rev-vdW-DF2 run on trigonal ferrous bromide (FeBr2) [No. 164], fixed FeCl2 cell finished: mean NN distance = 2.528 angstrom, mean bond length between the Br site and its 3 nearest neighbours = 2.528 angstrom
SevenNet-l3i5+D3(BJ) (machine-learned potential) run on 3R-molybdenum disulphide [No. 160], +0.75% equibiaxial strain in (0001) (remark: without LO-TO splitting) finished: highest-frequency Γ mode without LO–TO splitting = 456 cm-1 [expt.: unstrained MoS2 (P63/mmc): highest zone-centre phonon = 470 cm⁻¹ (300 K, infrared reflectivity)]
SevenNet-0 (machine-learned potential) run on monoclinic Li2Cu3F6 [No. 12] (remark: without LO-TO splitting) finished: highest-frequency Γ mode without LO–TO splitting = 478 cm-1
LAK run on wurtzite InN [P63mc] finished: frequency of the lowest Γ-point optical mode (negative values denote imaginary frequencies) = 56.85 cm-1
PBEsol run on trigonal Sr2SnMnO6 [No. 164] (remark: not the ground state) finished: magnetic moment per atom = 0.3 Bohr magnetons per atom
WC run on tetragonal Mn6CdGaC2 [No. 123] (remark: doubtful: it includes the strain energy of another functional's geometry) finished: formation energy per atom = -0.1 eV/atom
PBEsol run on trigonal ordered Ge0.5Si0.5C [No. 156], +1% equibiaxial strain in (0001) (remark: without LO-TO splitting) finished: highest-frequency Γ mode without LO–TO splitting = 846 cm-1
PBE run on trigonal ordered Mg0.25Cd0.25Zn0.5S [No. 156] finished: formation energy per atom = -0.9 eV/atom
PET-OMAD-S (machine-learned potential) run on rhombohedral strontium subnitride (Sr2N) [No. 166], uniaxial strain ε = +1.6% along [0001] finished: frequency of the lowest Γ-point optical mode (negative values denote imaginary frequencies) = 102.0 cm-1
PBE run on tetragonal hafnia, P = 15 GPa (remark: without LO-TO splitting) finished: highest-frequency Γ mode without LO–TO splitting = 705 cm-1 [expt.: HfO2 (monoclinic, P21/c) at ambient pressure: highest zone-centre phonon = 774 cm⁻¹ (highest Raman-active mode, Raman spectroscopy)]
revPBE run on monoclinic RuCo5 [No. 10], uniaxial strain ε = -1% along [010] finished: density of states N(E) averaged over approximately E_F ± 0.2 eV = 1.337 states/eV per atom, spin polarization near the Fermi level = -47.52 %, highest spin magnetic moment among all atomic sites = 1.814 μB
EAM (force field) run on orthorhombic NiCuAl2 [No. 65] finished: volume = 16 Å³ per atom